Calculated properties

We ran r²SCAN on Mn₂CrSbO₆ (R3) and found that its bulk modulus is 166 GPa. When CdSc₂Se₄ (Fd3̄m) is calculated with r2SCAN+rVV10, the bulk modulus is 67 GPa. We ran r2SCAN+rVV10 on alpha-Ca₃N₂ and found that its bulk modulus is 74 GPa. We ran r2SCAN+U on BaCo₂Si₂O₇ (C2/c) and found that its bulk modulus is 66 GPa. When Na₂InAlTe₄ (I4̄) is calculated with r²SCAN, the bulk modulus is 23 GPa. When Ge₂VO₆ (P4₂/mnm) is calculated with r2SCAN+U, the bulk modulus is 256 GPa. When La2MgMnO6 (P21/c) is calculated with r²SCAN, the bulk modulus is 159 GPa. When MgMn₂O₄ (I4₁/amd) is calculated with r²SCAN, the bulk modulus is 144 GPa. Experiment gives MgMn2O4 (tetragonal spinel, I41/amd) a bulk modulus of 155.1 GPa (high-pressure synchrotron powder XRD).